We ran MACE-MPA-0+D3(BJ) (machine-learned potential) on Ba1 Mg2 Pb3 S6 (C2/m) and found that its bulk modulus is 54 GPa. When Cd1 Hg3 Te4 (I4̄2m) is calculated with PBEsol+D3, the calculated band gap is 0.00 eV. When Mg1 Ru4 Zr1 (F4̄3m) (in the MgZrCo₄ lattice) is calculated with DFT-r2SCAN, the mean distance to the nearest neighbour is 2.562 Å and the mean distance from the Ru site to its 6 nearest neighbours is 2.428 Å. When AlB2-type zirconium diboride is calculated with TM, the volume is 10.1 Å³/atom. In experiments on ZrB2 (P6/mmm), the volume is 10.18 Å³/atom (diffraction).